Simulation summary

V2OCl2 (I4/mmm) was studied in r2SCAN, where its volume equals 18.5 Å³ per atom.
Within r²SCAN+rVV10, Ag2CsICl2 (P21/m, No. 11) is found to have an energy of formation of -1.10 eV per atom.
When Cd2P2Se6 (rhombohedral, R-3) is measured, the density is 5.2 g/cm³ (calculated from X-ray cell). Cd2P2Se6 (P-31c) was studied in r²SCAN+rVV10, where its density equals 5.07 g/cm³, its energy above competing phases equals -87 meV/atom and its cohesive energy equals 3.01 eV/atom.
Mo3Cs3Se4 (P63/m, No. 176) was studied in r2SCAN, where its energy of formation equals -0.95 eV per atom.
Experiment gives TiF4 (Pnma) a formation enthalpy of -1647 kJ/mol (at 298 K). TiF4 (I4/mmm, No. 139) (NM calculation) was studied in r²SCAN+U, where its energy of formation equals -3.53 eV per atom.
Within r2SCAN, Co2Zr2MgSi3 (Cmcm, No. 63) is found to have a volume of 15.3 Å³ per atom.
In experiments on Li2GeO3 (Cmc21), the density is 3.53 g/cm³ (294 K). Li2GeO3 (Cmc21, No. 36) was studied in r2SCAN, where its density equals 3.53 g/cm³, its energy above competing phases equals 5 meV/atom and its cohesive energy equals 4.72 eV/atom.
Within r2SCAN, Na2PdH4 (I4/mmm) is found to have an energy of formation of -0.32 eV per atom.